When K3U2PuS6 (space group C2/m) is calculated with r²SCAN+rVV10, the volume is 26.9 Å³/atom.
When InPt4Ho (space group F-43m) is calculated with DFT (r2SCAN), the volume is 18.1 Å³/atom.
We ran DFT (r2SCAN) on SrCdS2O8 (space group P-3) and found that its volume is 13.7 Å³/atom.
We ran DFT (r2SCAN) on In4Au3PtSr2 (space group P-4m2) and found that its volume is 24.7 Å³/atom.
When VAu2BaSe4 (space group I222) is calculated with r²SCAN+rVV10, the volume is 26.9 Å³/atom.
When CdNi2F6 (space group P42/mnm) is calculated with r²SCAN+U, the volume is 12.4 Å³/atom.
When BaZn2Ge2 (space group I4/mmm) is calculated with DFT (r2SCAN), the volume is 21.6 Å³/atom.
We ran DFT (r2SCAN) on V2Ru2Ge (space group R-3m) and found that its volume is 13.2 Å³/atom.
We ran r²SCAN+U on MnAgO3 (space group Cmmm) and found that its volume is 10.9 Å³/atom.
We ran DFT (r2SCAN) on melilite-type Be2Gd2GeO7 and found that its volume is 11.2 Å³/atom. In the lab, Be2Gd2GeO7 (P-421m) shows a volume of 11.29 Å³/atom (diffraction).
We ran r²SCAN+U on PaNiSr2O6 (space group C2/m) and found that its volume is 13.6 Å³/atom.
We ran r²SCAN+U on Mn3NiZn2O8 (space group C2/m) and found that its volume is 10.5 Å³/atom.
We ran r²SCAN+rVV10 on TeSe3O (space group P1) and found that its volume is 27.2 Å³/atom.
We ran r²SCAN+rVV10 on UCeH2Cl4 (space group P-6m2) and found that its volume is 21.7 Å³/atom.
When Y4GeS3 (space group R-3m) is calculated with DFT (r2SCAN), the volume is 22.4 Å³/atom.
We ran DFT (r2SCAN) on KUBS4 (space group P21/m) and found that its volume is 22.5 Å³/atom.
When BiAs3Se6 (space group P21/m) is calculated with r²SCAN+rVV10, the volume is 25.7 Å³/atom.
When antifluorite dipotassium hexachloroplatinate is calculated with r²SCAN+rVV10, the volume is 25.1 Å³/atom. Experiment gives it a volume of 25.78 Å³/atom (295 K, diffraction).
We ran r²SCAN+rVV10 on C9H5N3 (space group P21/c) and found that its volume is 10.3 Å³/atom.
When GaFeMnTa (space group F-43m) is calculated with DFT (r2SCAN), the volume is 14.2 Å³/atom.
When Pt3SrAs (space group P4mm) is calculated with DFT (r2SCAN), the volume is 19.4 Å³/atom.
We ran DFT (r2SCAN) on Ga8In3Ca3 (space group Immm) and found that its volume is 21.6 Å³/atom.
When InPS4 (space group C2/m) is calculated with r²SCAN+rVV10, the volume is 22.8 Å³/atom. Experiment gives InPS4 (I-4) a volume of 23.87 Å³/atom (diffraction).
We ran r²SCAN+U on Mn4HgCl8 (space group C2/m) and found that its volume is 24.4 Å³/atom.
We ran DFT (r2SCAN) on Rh2CoMgC (space group P4/mmm) and found that its volume is 12.4 Å³/atom.
When La2Ce3PuN6 (space group C2/m) is calculated with DFT (r2SCAN), the volume is 16.8 Å³/atom.
We ran DFT (r2SCAN) on Y3NiAl5 (space group P-62m) and found that its volume is 20.0 Å³/atom.
We ran r²SCAN+rVV10 on TlInCl2 (space group P4mm) and found that its volume is 29.6 Å³/atom.
When IrBi2S4Br (space group C2/m) is calculated with r²SCAN+rVV10, the volume is 24.1 Å³/atom.
When BaNi3C4O12 (space group R32) is calculated with r²SCAN+U, the volume is 10.7 Å³/atom.
When MgScY2O (space group P4/mmm) is calculated with DFT (r2SCAN), the volume is 21.1 Å³/atom.
When MnTa4 (space group I4/m) is calculated with DFT (r2SCAN), the volume is 16.6 Å³/atom.